{"formula": "Sr₃Lu₂Si₃O₁₂", "sg": "#230", "xc": "HSE06", "net spin moment [μ_B/atom]": 0.00}
{"formula": "Cs₂LiFe(AsO₄)₂", "sg": "#7", "xc": "r2SCAN+U", "volume [Å³ per atom]": 18.1}
{"formula": "RbHf₃TiN₅", "sg": "#11", "xc": "r²SCAN", "B0 [GPa]": 175}
{"formula": "kagome Fe₃Sn₂", "sg": "#166", "experimental value": "net moment = 1.26 μB/atom (roughly, at 5 K, by magnetometry, on a single crystal)", "xc": "r²SCAN", "net spin moment [μ_B/atom]": 1.47}
{"formula": "Cu₂NiSi", "sg": "#11", "xc": "r²SCAN", "formation energy from the elements [eV atom⁻¹]": -0.20}
{"formula": "BeP₂", "sg": "#141", "xc": "r2SCAN+rVV10", "formation energy from the elements [eV atom⁻¹]": -0.34}
{"formula": "alpha-AgVO₃", "xc": "r2SCAN+U", "formation energy from the elements [eV atom⁻¹]": -1.73}
{"formula": "Hf₂CuZnGe₂", "sg": "#26", "xc": "r²SCAN", "volume [Å³ per atom]": 16.2}
{"formula": "Sc₂NiGe₆", "sg": "#12", "xc": "r²SCAN", "net spin moment [μ_B/atom]": 0.00}
{"formula": "ε-FeSi", "sg": "P213", "experimental value": "FeSi (phase not stated): saturation moment per atom = 0.1 μB (5 K, disordered alloy, per Fe atom, magnetisation measurements)", "xc": "r²SCAN", "remark": "the magnetic order is undecided", "maximum local moment m_max [μ_B]": 1.51, "Js [T]": 0.00, "magnitude of the spin polarization at the Fermi level [%]": 0.00, "energy of the lowest non-ferromagnetic order relative to the ferromagnetic state [meV per magnetic atom]": -3}
{"formula": "Al₆HfTcSi₁₆O₄₂(O₂)₃", "sg": "#1", "xc": "r2SCAN+rVV10", "remark": "the magnetic order is undecided", "maximum local moment m_max [μ_B]": 1.56, "Js [T]": 0.04, "energy of the lowest non-ferromagnetic order relative to the ferromagnetic state [meV per magnetic atom]": 0.0}
{"formula": "AcRuGe3", "sg": "Pm-3n", "case": "(100) surface", "xc": "r²SCAN", "γ_surf [J m-2]": 0.94}